Calculated properties

B20 manganese monogermanide / LDA / electronic DOS in a window of about ±0.2 eV centered on the Fermi energy: 0.851 states/eV per atom / spin polarization near the Fermi level: -27.78 % / max. atomic spin moment m_s: 0.982 μB [observed: ordered moment = 1.83 μB (B20 cubic, for Mn, 10 K, neutron powder diffraction)]
NbMoWS6 (P1) / GFN1-xTB (tight binding) / electronic DOS in a window of about ±0.4 eV centered on the Fermi energy: 0.494 states/eV per atom / G_H: 25.63 GPa / Young's modulus (Voigt–Reuss–Hill average): 66.05 GPa / frequency of the highest optical mode at Γ in the computed cell: 394.7 1/cm / ΔE_mix vs. Cm NbW₂S₆ and Cm NbMo₂S₆: -3.336 meV atom⁻¹ / polycrystalline Poisson's ratio ν (Hill average): 0.288
Rh₂CdPb₂Ge (Fmm2) / LDA / atomic volume: 19 A^3/atom
Sc₄AlInN₆ (Cm) / PBEsol / density ρ: 5.125 g cm⁻³ / mean nearest-neighbour distance: 2.149 Å / unit-cell parameter a: 9.940 Å / lattice parameter b: 4.451 Å / c-axis length: 6.277 Å / ∠(a, c) of the conventional cell: 108.8 degrees
magnesium monoxide (0 0 1) surface (Fm-3m), 6.3 Å thick film / WC (remark: doubtful: it includes the strain energy of another functional's geometry) / E_surf: 1.0 J/m^2 [observed: surface energy = 1.15 J/m² (rock-salt, (001) face)]
WMoO₆ (Pm), Nb_{W}, substituted fraction x = 1/4 / rVV10 (remark: doubtful) / substitution energy E_sub: 0.4 eV
TaWCo₃Cu (R3m), Co_{Ta}⁰, calculated in a cell of 24 atoms / LDA / electronic DOS in a window of about ±0.4 eV centered on the Fermi energy: 1.343 states/eV per atom / spin polarization near the Fermi level: -5.38 % / max. atomic spin moment m_s: 0.694 μB
NbWSSe₃ (P3m1), I_{Se} (site 1 of 3), substituted fraction x = 1/12 / PBE+D3(BJ) / substitution energy E_sub: -0.1 eV
HfZrTi2Si3Ge (Pm) / PBE / calculated band gap E_g: 0.0 eV
Sn₂GeSeTe₂ (11-20) surface (P3m1), 8.5 Å thick film / r2SCAN / EA: 4.0 eV
hcp Co (P63/mmc), (10-10) surface, 6.5 Å film / PBEsol / electronic DOS in a window of about ±0.2 eV centered on the Fermi energy: 0.994 states/eV per atom / spin polarization near the Fermi level: -69.61 % / max. atomic spin moment m_s: 1.800 μB
lanthanum pyrosilicate (P2₁/m), N_{O} (site 4 of 5), substituted fraction x = 1/28 / r²SCAN+D3(BJ) / total magnetization of the cell: 1 μB / max. atomic spin moment m_s: 0.533 μB
Al₄Hf₂C₅ (R-3m) / PBEsol / electronic DOS in a window of about ±0.4 eV centered on the Fermi energy: 0.148 states/eV per atom
Ni₂GaBi (Pmn2₁) / LDA / calculated band gap E_g: 0.0 eV
Be₂MnCo (Fm-3m) / PBEsol / electronic DOS in a window of about ±0.2 eV centered on the Fermi energy: 0.406 states/eV per atom / avg. Fermi velocity v_F: 4.519 10⁵ m/s / spin polarization near the Fermi level: -28.67 % / max. atomic spin moment m_s: 2.455 μB
MnP-type PdSn (1 0 0) surface, 6.2 Å thick film / MACE-MPA-0 (machine-learned potential) / E_surf: 0.9 J/m^2